* rhombohedral In2S3 (indium sulphide) [R-3c]: PBEsol+D3(BJ) calculated E_gap 0.46 eV; vs measured: In2S3 (I41/amd): band gap 2.12 eV (powder, optical characterisation)
* Ta6RhPt5 [Immm], (001) surface, 17.8 Å film: HISS calculated E_gap 0.00 eV